{"formula": "Au₂CrO₂ (gold chromium oxide)", "sg": "P-3m1, no. 164", "case": "-1% equibiaxial strain in (0001)", "xc": "HSE", "remark": "doubtful", "DOS within ~0.2 eV of EF [states/eV per atom]": 0.241}
{"formula": "PtV₂Si₂ (platinum vanadium silicide)", "sg": "P4/mbm, no. 127", "xc": "MACE-MPA-0 (machine-learned potential)", "elastic stiffness coefficient c44 [GPa]": 116.2, "Poisson's ratio (Hill)": 0.275, "longitudinal sound speed in the polycrystalline material [km s⁻¹]": 5.737, "polycrystalline transverse sound velocity [km s⁻¹]": 3.198, "Debye temperature (elastic) [K]": 443.5}
{"formula": "L12 Ni3Ge", "sg": "Pm-3m", "case": "-0.8% uniaxial strain along [111]", "xc": "r²SCAN", "length of lattice vector a [Å]": 3.528, "mass per unit volume [g cm⁻³]": 9.403, "average nearest-neighbor distance [Å]": 2.486, "minimum first-shell distance around Ge [Å]": 2.486, "maximum first-shell bond length around germanium [Å]": 2.503, "mean transverse normal strain [%]": 0.217, "expt.": "unstrained Ni3Ge (Pm-3m): a = 3.574 Å (polycrystal, powder X-ray diffraction)"}
{"formula": "Cd₅PbSe₆ (cadmium lead selenide)", "sg": "C2/m, no. 12", "xc": "GGA-PBEsol", "mean atomic volume [Å³/atom]": 23.2}
{"formula": "Sc₂Ti₄C₃ (scandium titanium carbide)", "sg": "C2/m, no. 12", "xc": "DFT-LDA", "DOS within ~0.2 eV of EF [states/eV per atom]": 0.670}
{"formula": "rock-salt BaTe", "sg": "Fm-3m", "case": "-1.5% biaxial strain in the (110) plane", "xc": "HSE06@PBE", "calculated minimum direct energy gap [eV]": 2.495}
{"formula": "Mg2CdZn3Te6", "sg": "P3m1", "xc": "GGA-PBEsol", "hole effective mass (harmonic mean over directions) [m0]": 0.289, "isotropic shear modulus μ (Hill approximation) [GPa]": 16.31, "Young's modulus (Voigt–Reuss–Hill average) [GPa]": 43.43, "elastic stiffness coefficient c11 [GPa]": 68.24, "elastic stiffness coefficient c12 [GPa]": 30.35}
{"formula": "SrLaSi₂ (strontium lanthanum silicide)", "sg": "Cmcm, no. 63", "xc": "GGA-PBEsol", "DOS within ~0.2 eV of EF [states/eV per atom]": 0.642, "isotropic shear modulus μ (Hill approximation) [GPa]": 39.18, "Young's modulus (Voigt–Reuss–Hill average) [GPa]": 94.21, "Poisson's ratio (Hill)": 0.202, "longitudinal sound speed in the polycrystalline material [km s⁻¹]": 4.822, "polycrystalline transverse sound velocity [km s⁻¹]": 2.946}
{"formula": "HfMo4", "sg": "R-3m", "xc": "PET-OMat-S (machine-learned potential)", "isotropic shear modulus μ (Hill approximation) [GPa]": 81.99, "Young's modulus (Voigt–Reuss–Hill average) [GPa]": 217.8, "elastic stiffness coefficient c11 [GPa]": 314.5, "elastic stiffness coefficient c12 [GPa]": 154.6, "elastic stiffness coefficient c13 [GPa]": 168.1, "elastic stiffness coefficient c33 [GPa]": 293.7}
{"formula": "BaSbO₃", "sg": "R-3, no. 148", "case": "constrained to the BaBiO₃ lattice", "xc": "HSE12s", "calculated minimum direct energy gap [eV]": 2.802, "expt.": "unstrained BaSbO3 (breathing-distorted cubic perovskite, Fm-3m): smallest direct gap = 2.54 eV (powder, 300 K, diffuse reflectance spectroscopy)"}
{"formula": "Mn6N", "sg": "P-31m", "case": "+1.6% biaxial strain in the (0001) plane, other dimensions held", "xc": "WC", "DOS within ~0.2 eV of EF [states/eV per atom]": 1.121}
{"formula": "scandium tantalate", "sg": "C2/m, no. 12", "xc": "GGA-PBEsol", "conduction-band effective mass [m0]": 0.93}
{"formula": "TiWCoPt", "sg": "Pmmm", "xc": "HSE", "calculated E_gap [eV]": 0.00}
{"formula": "Sc3GaN", "sg": "Pm-3m", "xc": "SevenNet-0 (machine-learned potential)", "isotropic shear modulus μ (Hill approximation) [GPa]": 55.24, "Young's modulus (Voigt–Reuss–Hill average) [GPa]": 142.5, "elastic stiffness coefficient c11 [GPa]": 224.4, "elastic stiffness coefficient c12 [GPa]": 57.12, "elastic stiffness coefficient c44 [GPa]": 41.59, "Poisson's ratio (Hill)": 0.290}
{"formula": "ordered Ga₀.₂₅Al₀.₇₅P₀.₇₅Sb₀.₂₅", "sg": "R3m, no. 160", "xc": "r²SCAN", "E_f [eV/atom]": -0.52}
{"formula": "ordered Ga₀.₇₅Al₀.₂₅As₀.₅Sb₀.₅", "sg": "Pmm2, no. 25", "case": "+1.6% equibiaxial strain in (100)", "xc": "r²SCAN", "mean atomic volume [Å³/atom]": 26.4}